Formula	Symmetry	System	observed	Functional	Calculated smallest valence-to-conduction band gap at the same k-point [eV]
Cs6OBr4	R-3c	on the lattice of Rb6OBr4	-	r²SCAN	2.591
willemite-II Si3N4	I-43d	+2% uniaxial strain along [111], other dimensions held	unstrained Si3N4 (γ, spinel, Fd-3m): band gap 5.05 eV	GFN1-xTB (tight binding)	4.772
ZrTiO4	P2_1, monoclinic	[010] axis strained uniaxially by -1.5%	unstrained ZrTiO4 (alloy, Pbcn): band gap 3.65 eV (diffuse reflectance at room temperature)	LDA	2.584
HfZrGe2O8	C2/m, monoclinic	-	-	r²SCAN	1.927
NaLiSnMoO6	R3, rhombohedral	-	-	PBE	2.586
Sn2ZrTiO6	Pmm2, orthorhombic	using the Pb2ZrTiO6 cell parameters	-	HSE06	2.699
h-ScN	P6_3/mmc, hexagonal	-	ScN (rock-salt, Fm-3m): smallest direct gap 2.1 eV	GW (G0W0 from PBE)	2.214
MoSe2	-	two-dimensional (2D) nanosheet, +0.5% equibiaxial in-plane strain	-	HSE06@PBE	1.869
K2TaNbO6	Pmm2	-	-	PBEsol	2.019
SnSe	-	two-dimensional (2D) nanosheet, -1% equibiaxial in-plane strain	-	PBE	0.732
Sc2AlN3	Immm, orthorhombic	-	-	HSE06	2.917
CdI2-type SnSe2	-	-	smallest direct gap 1.97 eV (CdI2 type, single crystal, 77 K, allowed direct transitions, optical absorption edge)	GW (G0W0 from PBE)	1.365